According to LAK, Sn (No. 129) (-1% uniaxial strain along [001]) has a volume of 30.9 Å³ per atom. Experiment gives unstrained Sn (I41/amd) a volume of 27.05 Å³/atom (diffraction).
According to GGA-PBEsol, PbCaNb2O6 (P4/mmm) has a volume of 12.9 Å³ per atom.
At the PET-OMAD-S (machine-learned potential) level, Al₂PSb (No. 123) (at 6 GPa) shows a volume of 18.4 Å³ per atom.
According to r²SCAN, CdZnO₂ (No. 156) has a volume of 13.9 Å³ per atom.
According to SevenNet-l3i5 (machine-learned potential), HfSn₂GeO₈ (No. 6) has a volume of 13.4 Å³ per atom.
According to PET-OMat-S (machine-learned potential), Fe₇CoPdNi₅ (No. 99) has a volume of 11.4 Å³ per atom.
According to PBE+D3(BJ), Hf3ZrSe8 (P2/m) (-0.75% biaxial strain in the (100) plane) has a volume of 24.0 Å³ per atom.
According to GGA-PBE, Co₄HfZrSi₄ (No. 12) has a volume of 13.5 Å³ per atom.
At the SevenNet-0 (machine-learned potential) level, BaSrTiZrO₆ (No. 47) shows a volume of 13.9 Å³ per atom.
At the GGA-PBE level, MgCdZn₂O₄ (No. 8) shows a volume of 13.4 Å³ per atom.
According to MACE-MPA-0 (machine-learned potential), In₄SbAs₃ (No. 215) (+2% biaxial strain in the (001) plane) has a volume of 31.7 Å³ per atom.
At the MACE-MPA-0 (machine-learned potential) level, Sc₄AlN₅ (No. 12) shows a volume of 10.9 Å³ per atom.
According to SevenNet-0 (machine-learned potential), Ti₂NbTa₂C₅ (No. 12) (+0.75% biaxial strain in the (100) plane) has a volume of 11.0 Å³ per atom.
According to MACE-MPA-0 (machine-learned potential), hexagonal Y₂O₃ (No. 164) has a volume of 13.9 Å³ per atom. Experiment gives Y2O3 (Ia-3) a volume of 14.87 Å³/atom (diffraction).
According to GGA-PBE, HfTaNbZrO₈ (No. 35) (+2% uniaxial strain along [100]) has a volume of 12.7 Å³ per atom.
According to GGA-PBE, LiTaS₃ (No. 161) has a volume of 19.3 Å³ per atom.
According to GGA-PBEsol, zinc-blende ZnS (F-43m) has a volume of 19.1 Å³ per atom. Experimentally, it has a volume of 19.78 Å³/atom (diffraction).
At the MACE-MPA-0+D3(BJ) (machine-learned potential) level, In8PAs7 (I-42m) (at 2 GPa) shows a volume of 27.5 Å³ per atom.
At the GGA-PBEsol level, Bi₂P₂S₃ (No. 166) shows a volume of 21.0 Å³ per atom.
At the PET-OMat-S+D3(BJ) (machine-learned potential) level, WMo₂S₄Se₂ (No. 8) shows a volume of 18.3 Å³ per atom.
According to GGA-PBEsol, Ge₂Bi₂SeTe₄ (No. 8) has a volume of 30.4 Å³ per atom.
At the GGA-PBEsol level, PbHf2SiO8 (Imm2) shows a volume of 11.6 Å³ per atom.
According to revPBE, AlB2-type CaSi₂ has a volume of 20.9 Å³ per atom. Experimentally, CaSi2 (P-3m1) has a volume of 22.25 Å³/atom (diffraction).
At the PBE+D3(BJ) level, Al₂Se₂Te (No. 166) shows a volume of 22.8 Å³ per atom.